PET-OMAD-S (machine-learned potential) gives F2 Hg1 [Fm-3m] an average volume per atom of 14 A^3/atom. In the lab, it shows a volume of 14.17 Å³/atom (diffraction).